Simulation summary

formula, space group, method, remark, result, expt.
C7H4O2ClF, P-1, r2SCAN+rVV10, -, volume 10.5 Å³/atom, "volume 11.02 Å³/atom (100 K, diffraction)"
YbCo6Ge6, P6/mmm, r2SCAN meta-GGA, -, mean interband ε2 from 800 to 2500 nm 36, -
Na3La2SmS6, C2/m, r2SCAN+rVV10, -, nearest neighbours (Sm–S) 2.81 Å; nearest neighbours (La–S) 2.88 Å; nearest neighbours (Na–S) 2.93 Å, -
ordered Hf0.5Zr0.5NiCuAl, P-4m2, r2SCAN meta-GGA, -, interband ε2 (0.5 eV) 4.9; interband ε2 (0.75 eV) 50; interband ε2 (1 eV) 42; interband ε2 (1.25 eV) 30; interband ε2 (1.5 eV) 22; interband ε2 (2 eV) 13, -
CsCu3MnSe4, P21/m, r2SCAN meta-GGA, -, site moments (Mn) 3.61 μB, -
Y2ScAlC, P4/mmm, r2SCAN meta-GGA, -, energy of formation -0.57 eV/atom, -
CaZnGaAl2, I4mm, r2SCAN meta-GGA, -, quadrupole coupling size (Zn) 7.42 MHz; highest NQR line (Zn) 2.23 MHz; field gradient Vzz (Ga) -3.17 ×10²¹ V/m²; field gradient's asymmetry (Ga) 0.00; quadrupole coupling size (Ga) 13.1 MHz; highest NQR line (Ga) 6.55 MHz, -
Cs2In3, I4/mmm, r2SCAN meta-GGA, -, bulk modulus 17 GPa, -
disodium hydrogen phosphate, P21, r2SCAN meta-GGA, -, volume 11.3 Å³/atom, -
Li2TlCrF6, C2/c, HSE06 hybrid DFT, -, calculated band gap 5.21 eV, -
Sc4GaSnN, Cmcm, r2SCAN meta-GGA, -, "electrons per atom (filled shells, Sc 3d) 1.7; band centre from the Fermi level (filled shells, Sc 3d) -2.32 eV; electrons per atom (filled shells, Ga 4s) 1.3; band centre from the Fermi level (filled shells, Ga 4s) -6.29 eV; electrons per atom (filled shells, Ga 4p) 2.8; band centre from the Fermi level (filled shells, Ga 4p) -1.56 eV", -
Sc4PtCu2Zn, R-3m, r2SCAN meta-GGA, -, nearest neighbours (Sc–Cu) 2.77 Å; nearest neighbours (Sc–Pt) 2.79 Å; nearest neighbours (Sc–Zn) 2.85 Å, -
platinum silicide, P4/nmm, r2SCAN meta-GGA, -, bulk modulus 196 GPa, -
BaNp2S4, Cmcm, r2SCAN+rVV10, -, calculated whole band gap of the insulating spin 2.32 eV, -
Sr3CoMn2O9, C2/m, r2SCAN+U, -, quadrupole coupling size (Mn) 4.21 MHz; highest NQR line (Mn) 1.25 MHz, -
CoSn(PO4)2, P21/m, r2SCAN+U, -, bulk over shear modulus 1.13; longitudinal sound speed 5.07 km/s; transverse sound speed 3.23 km/s; mean sound speed 3.55 km/s; Debye temperature 463 K; minimum lattice thermal conductivity 1.2 W/(m K), -
CsAu3S2, P-3m1, r2SCAN+rVV10, -, gap slope with pressure -151 meV/GPa; calculated gap slope with log volume 2.64 eV; calculated least direct gap slope with log volume 4.29 eV; hydrostatic bulk modulus 17.4 GPa, -
MnZn2, I41/amd, r2SCAN meta-GGA, -, net moment 0.00 μB/atom, -
HfTaMn2Ir2Al2, P-4m2, r2SCAN meta-GGA, -, largest spin moment within a sphere 3.46 μB; best other order less best altermagnet -4.1 meV per magnetic atom, -
NaPuSn2Te4, P2/m, r2SCAN+rVV10, -, electron density of states mass 7.1 m_e; effective density of conduction states at 300 K 4.7e+20 per cm³; distance to the next conduction band of its spin 0.00 eV; hole mass 0.62 m_e; hole density of states mass 0.99 m_e; effective density of valence states at 300 K 2.5e+19 per cm³, -
Ta6InSb, Pm-3, r2SCAN meta-GGA, "metallic, and in good metals electrons carry most of the heat", bulk over shear modulus 4.47; longitudinal sound speed 4.08 km/s; transverse sound speed 1.69 km/s; mean sound speed 1.91 km/s; Debye temperature 215 K; minimum lattice thermal conductivity 0.59 W/(m K), -
RaTe3, P-421m, r2SCAN+rVV10, -, calculated least direct gap with spin-orbit coupling 1.00 eV, -
Hf2AlGe3, Amm2, r2SCAN meta-GGA, -, resistivity times mean free path along worst axis 33.8 ×10⁻¹⁶ Ω m², -
CaAu8Bi3, R3m, r2SCAN meta-GGA, -, states at the Fermi level per eV per atom of its element (Ca 3d) 0.19; states at the Fermi level per eV per atom of its element (Au 5d) 0.050; states at the Fermi level per eV per atom of its element (Bi 6s) 0.024; states at the Fermi level per eV per atom of its element (Bi 6p) 0.41, -
Y2Rh2CuSi3, Amm2, r2SCAN meta-GGA, -, calculated band gap 0.00 eV, -
Sc2Mo4In3C3, C2/c, r2SCAN meta-GGA, -, "electrons per atom (filled shells, Sc 3d) 1.9; band centre from the Fermi level (filled shells, Sc 3d) -2.53 eV; electrons per atom (filled shells, Mo 4d) 5.1; band centre from the Fermi level (filled shells, Mo 4d) -3.12 eV; electrons per atom (filled shells, In 5s) 1.1; band centre from the Fermi level (filled shells, In 5s) -5.96 eV", -
Ca2MgNiGa6, P-3m1, r2SCAN meta-GGA, -, mean Bader basin volume (Ca) 14.8 Å³; mean Bader basin volume (Mg) 7.1 Å³; mean Bader basin volume (Ni) 15.2 Å³; mean Bader basin volume (Ga) 24.1 Å³, -
BaLa2Mg9, R-3m, r2SCAN meta-GGA, -, field gradient Vzz (La) -4.71 ×10²¹ V/m²; field gradient's asymmetry (La) 0.00; quadrupole coupling size (La) 23.5 MHz; highest NQR line (La) 5.03 MHz, -
half-Heusler ScNiSb, F-43m, r2SCAN shifted to the HSE06 gap, -, refractive index at long wavelengths 3.97; electronic permittivity 15.8; refractive index at 589 nm 4.78; onset of direct absorption at 1 per μm 1.55 eV; calculated onset above band gap 1.16 eV; onset of direct absorption at 10 per μm 1.58 eV, -
FeInTeO6, P42nm, r2SCAN+U, -, mean Bader charge (Fe) 2.00 e; mean Bader charge (In) 2.05 e; mean Bader charge (Te) 3.46 e; mean Bader charge (O) -1.25 e, -
Mg2MnSbO6, P1, r2SCAN+U, -, shear modulus 90.6 GPa; Young's modulus 230 GPa; Poisson ratio 0.27; density 5.03 g/cm³; hydrostatic bulk modulus 165 GPa; universal anisotropy index 0.17, -
Cu2RhBr6, C2/m, r2SCAN+rVV10, -, volume 23.8 Å³/atom, -